Calculated properties

| crystal | space group | system | measured | functional | mean atomic volume [Å3/atom] |
|---|---|---|---|---|---|
| HfMo6Ta5 | Immm, No. 71 | - | - | r²SCAN | 16.9 |
| Cs3ScSe3 | P21/c, No. 14 | - | - | r²SCAN | 41.0 |
| GaNaO4Si | P63, No. 173 | - | - | r²SCAN | 12.9 |
| Si | - | - | volume 20.02 Å³/atom (298 K, diffraction) | r²SCAN | 20.2 |
| Ca2FeRuSi2 | P-4m2, No. 115 | - | - | r2SCAN+rVV10 | 19.1 |
| AsCuGa2Te2 | Cm, No. 8 | - | - | r2SCAN+rVV10 | 25.5 |
| α-AgO3V | - | - | volume 14.08 Å³/atom (diffraction) | r²SCAN | 14.4 |
| Al15As4NiSb12 | R3m, No. 160 | - | - | r2SCAN+rVV10 | 27.1 |
| hexagonal antiperovskite Ba3BiN | - | - | - | r²SCAN | 34.4 |
| InSZr3 | Cmcm, No. 63 | - | - | r2SCAN+rVV10 | 20.9 |
| Al8C7Zr | R-3m, No. 166 | - | - | r²SCAN | 11.7 |
| Ca4Rh7Sb6 | Im-3m, No. 229 | - | - | r²SCAN | 19.7 |
| Co2Gd2Mg | Cmmm, No. 65 | - | - | r²SCAN | 22.2 |
| CsCu2Se3 | C2/m | - | - | r2SCAN+rVV10 | 27.2 |
| Mg3Au2Hg | P4/mmm | - | - | r²SCAN | 18.5 |
| BO40PSi6Zn16 | Cm, No. 8 | NM calculation | - | r²SCAN | 13.3 |